First-principles data

* InGa2AlSb4 (I-4): DFT-LDA theoretical E_gap 0.32 eV
* trigonal Se (P3121), +3% uniaxial strain along [0001]: rev-vdW-DF2 atomic volume 25.6 A^3/atom; vs observed: unstrained Se (P3221): volume 27.10 Å³/atom (diffraction)
* SnSi5 (I-4m2): DFT (PBEsol) Debye temperature from elastic constants 467.5 K
* CdBe7S5Se3 (P3m1, #156): DFT (PBEsol) theoretical lowest direct bandgap 1.943 eV
* Ba6SiGeO2 (Imm2), at 2 GPa: HSE06 hybrid DFT a-axis lattice constant 7.450 Å, lattice constant b 10.59 Å, cell length c 7.471 Å, theoretical density 5.389 g/cc, average nearest-neighbor distance 2.791 Å, average Ba-site bond length (2 nearest neighbors) 2.685 Å
* HfTi2B6 (P6/mmm, #191): PBEsol+DMFT largest paramagnetic-state d-shell local moment at long times 0.000 μ_B, maximum instantaneous local moment of a d shell 1.546 μ_B, quasiparticle mass renormalization 1.070
* NbPd2 (Immm, #71): r2SCAN meta-GGA electronic density of states near the Fermi level (within about 0.2 eV) 0.596 states/eV per atom, mean Fermi speed 5.673 10⁵ m/s, Voigt–Reuss–Hill shear modulus 80.52 GPa, Young's modulus (Voigt–Reuss–Hill average) 214.5 GPa, VRH Poisson's ratio 0.332, isotropic aggregate VP 5.433 km/s
* PbSn2Te3 (P-3m1, #164): DFT (PBEsol) atomic volume 31.9 A^3/atom